First-principles data

When zinc-blende SnC(110) [F-43m] (H-terminated 5.3 Å slab) is calculated with DFT-PBEsol, the theoretical VBM–CBM gap is 2.23 eV.

We ran HSE06@PBE on rhombohedral perovskite BiAlO3(11-20) (5.4-Å-thick slab) and found that its theoretical VBM–CBM gap is 3.79 eV.

We ran PBE+D3(BJ) on an isolated sheet of MoSSe [Cm] (2L) and found that its theoretical VBM–CBM gap is 1.12 eV. In the lab, MoSSe (P3m1) shows a band gap of 1.96 eV (film, 1 layer, 13 K, scanning tunnelling spectroscopy).

When TiCr2Si6(001) [C222] (19.0-Å-thick slab) is calculated with DFT (LDA) (remark: doubtful), the theoretical VBM–CBM gap is 0.00 eV.

When a sheet of TaNbMo2S8 is calculated with DFT-PBEsol, the theoretical VBM–CBM gap is 0.00 eV.

We ran rSCAN on Ru2GeSi [P21] and found that its theoretical VBM–CBM gap is 0.20 eV. In the lab, RuSi0.5Ge0.5 (alloy, P213) shows a band gap of 0.2 eV (electrical transport).

We ran HSE06@PBE on a thin film exposing the (11-20) face of CdZnS2 (about 8 Å thick, orientation given in the ordered crystal's axes, with tellurium in place of the outermost sulfur) and found that its theoretical VBM–CBM gap is 3.12 eV.

When RhCoNi3 [Imm2] is calculated with DFT-PBEsol, the theoretical VBM–CBM gap is 0.00 eV.

We ran DFT-PBE on C14 Laves phase ZrRe2 and found that its theoretical VBM–CBM gap is 0.00 eV. In experiments on it, the band gap is 0 eV (a metal, no gap).

When VMnN [I41md] is calculated with DFT (LDA), the theoretical VBM–CBM gap is 0.00 eV.

When a thin film exposing the (100) face of InBi (thickness ≈ 10 Å, Sb substituted for the outermost Bi) is calculated with DFT-PBEsol, the theoretical VBM–CBM gap is 0.00 eV.

When orthorhombic PtGe(010) (9.2-Å-thick slab) is calculated with DFT-PBEsol, the theoretical VBM–CBM gap is 0.00 eV. When bulk PtGe (B31, Pnma) is measured, the band gap is 0 eV (a metal, no gap).

We ran RPBE on a thin film exposing the (100) face of NiSi (thickness ≈ 10 Å, Ge substituted for the outermost Si) and found that its theoretical VBM–CBM gap is 0.00 eV.

When In2GaAlO6 [R3] is calculated with DFT-PBE, the theoretical VBM–CBM gap is 1.95 eV.

When wurtzite AlN [P63mc] is calculated with DFT-r2SCAN, the theoretical VBM–CBM gap is 4.94 eV. In experiments on AlN (P63mc), the band gap is 5.9 eV (wurtzite, 300 K).

When Hf2Ti7(010) [Amm2] (13.6-Å-thick slab) is calculated with DFT (LDA), the theoretical VBM–CBM gap is 0.00 eV.